Calculated properties

* Ni₃Al₂Sb₂ in Cm, (010) surface plane, thickness t = 3.9 Å: DFT (r2SCAN) work function 4.6 eV
* PdAsBr in P2₁2₁2₁: DFT (PBEsol) density of states within about 0.4 eV of the Fermi level 0.422 states/eV per atom
* marcasite-type osmium diphosphide, (010) surface plane, thickness t = 11.8 Å: LAK (remark: doubtful: it includes the strain energy of another functional's geometry) surface energy 1.7 J/m2
* Mn2AlSb in P21, (001) surface, 4.9 Å film: revPBE density of states within about 0.2 eV of the Fermi level 0.631 states/eV per atom, spin polarisation near the Fermi level -46.40 %, largest spin moment on one atom 3.526 μB
* sudburyite (palladium antimonide) in P6₃/mmc, (112̄0) surface plane, thickness t = 12.3 Å: DFT (PBEsol) theoretical band gap 0.0 eV; vs measured: bulk PdSb (B8_1, P63/mmc): band gap = 0 eV (a metal, no gap)
* chalcopyrite AGS in I4̄2d, (110) surface plane, thickness t = 6.0 Å: DFT (PBEsol) electron affinity 4.3 eV
* Fe₂Se₃O₉ in P6₃/m, neutral Fe-on-Se antisite, 28-atom simulation cell: DFT (r2SCAN) (remark: not the ground state) net spin moment of the cell 22 μB, largest spin moment on one atom 4.107 μB
* HfTiN₂ in P4/mmm, O on the N site (next to 4 Hf and 2 Ti), substituted fraction x = 1/16: DFT (r2SCAN) density of states within about 0.4 eV of the Fermi level 0.398 states/eV per atom
* GaAlNP in R3m, (11-20) surface, 5.3 Å film: PBE+D3(BJ) electron affinity 4.6 eV
* 3C-silicon carbide in F4̄3m, P on the Si site, substituted fraction x = 1/16: GFN1-xTB (tight binding) theoretical widest gap near the Fermi level 2.002 eV, theoretical gap between filled and empty levels 0.000 eV; vs measured: undoped SiC (β, sphalerite, F-43m): band gap = 2.3 eV (298 K)
* GeSi₂N₄ in P2₁/m, C on the N site (site 2 of 4), x_C = 12.5%: DFT (PBE) lattice constant a 7.909 Å, lattice constant b 3.033 Å, lattice constant c 7.908 Å, mean distance from the doped site to its 3 nearest neighbours 1.822 Å, change in volume per atom 2.638 %
* ZrTiNbN3 in Imm2: PET-MAD-S 1.6 (machine-learned potential) volume 11 Å³/atom
* AsSb3Se3Te3 in Cm: HSE06@PBE theoretical gap between filled and empty levels 0.141 eV
* Ta₃CN₂ in R32, O on the N site, substituted fraction x = 1/8: DFT (PBE) (remark: doubtful) density of states within about 0.4 eV of the Fermi level 0.361 states/eV per atom
* PAsO₄ in Pnma: r2SCAN+D3(BJ) lattice constant a 8.304 Å, lattice constant b 5.034 Å, lattice constant c 7.116 Å, density 3.794 g/cm³, mean distance to the nearest neighbour 1.576 Å, mean spacing of the layers 4.152 Å; vs measured: a = 8.431, b = 5.023, c = 7.204 Å (diffraction, on the paper's own axes)
* C49 zirconium disilicide: DFT-LDA density of states within about 0.4 eV of the Fermi level 0.261 states/eV per atom